DFT results

crystal & symmetry & case & theory & remark & result & expt. \\
\hline
Fe6Co5Ni & Cmmm & - & EAM (force field) & - & G_VRH 63.66 GPa; VRH Young's modulus 170.6 GPa; Poisson's ratio from the Hill-averaged bulk and shear moduli 0.340; polycrystalline longitudinal sound velocity 5.599 km s⁻¹; polycrystalline transverse sound velocity 2.760 km s⁻¹; Debye temperature derived from elastic moduli 409.9 K & - \\
Al1 Cu3 In2 O6 & #12 & +4.5% isotropic strain within the (010) plane & PBEsol & - & distance from indium to the furthest atom in its first coordination sphere 2.262 angstrom; lattice strain Δd/d0 of the (010) planes -3.469 % & - \\
rutile tin dioxide & #136 & -2% isotropic strain within the (110) plane & AM05 & - & elastic strain energy 17.46 meV/atom; average in-plane stress (tensile positive) -11.52 GPa & - \\
Cs2 F12 Zn3 Zr1 & #166 & +1.2% isotropic strain within the (0001) plane & r²SCAN & - & mean atomic volume 17.2 A^3/atom & - \\
tetragonal Ba122 & - & - & r²SCAN & - & theoretical VBM–CBM gap 0.00 eV & BaFe2As2 (phase not stated): band gap = 0 eV (a metal, no gap) \\
Mg1 Se2 Zn1 & #160 & under biaxial strain of +1.5% in the (0001) plane, other dimensions fixed & PET-MAD-S 1.6 (machine-learned potential) & - & elastic strain energy 4.226 meV/atom; average in-plane stress (tensile positive) 1.771 GPa & - \\
As3 B2 In4 Sb3 & #5 & - & r²SCAN & doubtful: the gap is so narrow that the bands may be inverted & average electron effective mass 0.04 m₀ & - \\
In3Se2S & - & sheet & rSCAN & doubtful & E_vac − E_VBM 6.43 eV & - \\
C2 Co3 Ni1 & #6 & under biaxial strain of +2.4% in the (001) plane, other dimensions fixed & RPBE & - & density of states within about 0.2 eV of the Fermi energy 0.756 states/eV per atom; elastic strain energy 17.36 meV/atom; average in-plane stress (tensile positive) 10.82 GPa & - \\
O8 V2 W1 & #8 & - & PBE+U & - & mean atomic volume 13.3 A^3/atom & - \\
eskolaite (chromia) & - & - & PBEsol & - & formation energy from the elements -2.01 eV per atom & formation enthalpy = -1140 kJ/mol (trigonal, 298 K) \\
1T-hafnium diselenide & #164 & - & PBE+D3(BJ) & - & theoretical VBM–CBM gap 0.27 eV & band gap = 1.1 eV \\
Cd1 Hg1 S4 Zn2 & #156 & - & HSE06@PBE & - & theoretical VBM–CBM gap 1.81 eV & - \\
Y2In2AlN5 & R-3m & - & PBEsol & - & mean atomic volume 12.4 A^3/atom & - \\
H8 Hf1 Ti1 V4 & #82 & - & PBE & - & density of states within about 0.4 eV of the Fermi energy 0.518 states/eV per atom & - \\
Mg4 Pd1 Zn1 & #12 & uniaxial strain ε = +1% along [010] & PBE & - & distance from palladium to the furthest atom in its first coordination sphere 2.773 angstrom & - \\
Mg1 Pb1 S1 Se1 & #160 & - & PBE & - & Debye temperature derived from elastic moduli 257.6 K & - \\
Hf1 N3 Zr2 & #65 & - & r²SCAN & doubtful: it includes the strain energy of another functional's geometry & energy relative to the ordered Cmcm structure 2.463 meV/atom & - \\
alpha-quartz silica & - & uniaxial strain ε = +1% along [0001] & PBEsol & - & lowest Γ-point phonon frequency excluding acoustic modes (imaginary reported as negative) 117.8 1/cm; average ε∞ 2.472; static refractive index n(0) averaged over directions 1.572; signed birefringence (nε − nω) 0.013 & unstrained SiO2 (quartz (amethyst), P3121): size of the birefringence = 0.009 (single crystal); unstrained SiO2 (quartz, P3121): refractive index = 1.553 (at 589.3 nm, 293 K); unstrained SiO2 (α-quartz, P3121): electronic permittivity = 2.4 \\
Ca1 Cd2 P2 & #164 & at 6 gigapascals & GW (G0W0@PBE) & - & theoretical VBM–CBM gap 1.72 eV & Ca1 Cd2 P2 (P-3m1) at ambient pressure: band gap = 1.58 eV (powder, photoluminescence) \\
Ge1 Na2 O2 & #19 & - & PBEsol & - & lowest Γ-point phonon frequency excluding acoustic modes (imaginary reported as negative) 65.45 1/cm & - \\
MnFePd3Pt3 & Amm2 & on the lattice of MnFePd3Ni3 & optB88-vdW & - & net magnetic moment μ 1.03 μB per atom & - \\
Ga2Al2P3As & Amm2 & -1.2% uniaxial strain along [010] & LDA & - & mean atomic volume 20.3 A^3/atom & - \\
Ta2O5 & Cmmm & -1% biaxial strain in the (001) plane & rev-vdW-DF2 & - & theoretical Eg^dir 2.856 eV & unstrained Ta2O5 (Amm2): band gap = 4.0 eV (powder, diffuse reflectance) \\
Ga5P3As2 & R3m & - & GFN1-xTB (tight binding) & - & bulk modulus B 64 GPa & - \\
tau-manganese aluminum & #123 & - & PBE & - & formation energy from the elements -0.27 eV per atom & MnAl (phase not stated): formation enthalpy = -43.4 kJ/mol, or -0.225 eV/atom \\
Hf1 O4 Sn1 & #65 & +1% isotropic strain within the (001) plane & r²SCAN & - & theoretical VBM–CBM gap 2.95 eV & - \\
Sc2BiAlO6 & P-6m2 & - & SevenNet-l3i5 (machine-learned potential) & - & mean atomic volume 13.1 A^3/atom & - \\
Hf1 Se4 Zr1 & #123 & - & LDA & doubtful & density of states within about 0.2 eV of the Fermi energy 0.368 states/eV per atom & - \\
Hf1 O10 Zr4 & #87 & +1.5% isotropic strain within the (100) plane & SevenNet-l3i5 (machine-learned potential) & - & lowest Γ-point phonon frequency excluding acoustic modes (imaginary reported as negative) 38.00 1/cm & - \\
Cr2 Ge6 Ti1 & #21 & - & SevenNet-l3i5 (machine-learned potential) & - & lowest Γ-point phonon frequency excluding acoustic modes (imaginary reported as negative) 88.47 1/cm & - \\
1:2 ordered perovskite barium nickel niobate & - & - & PBE+U & - & a-axis lattice constant 5.828 angstrom; unit-cell parameter c 7.159 angstrom & a = 5.751 Å (powder) \\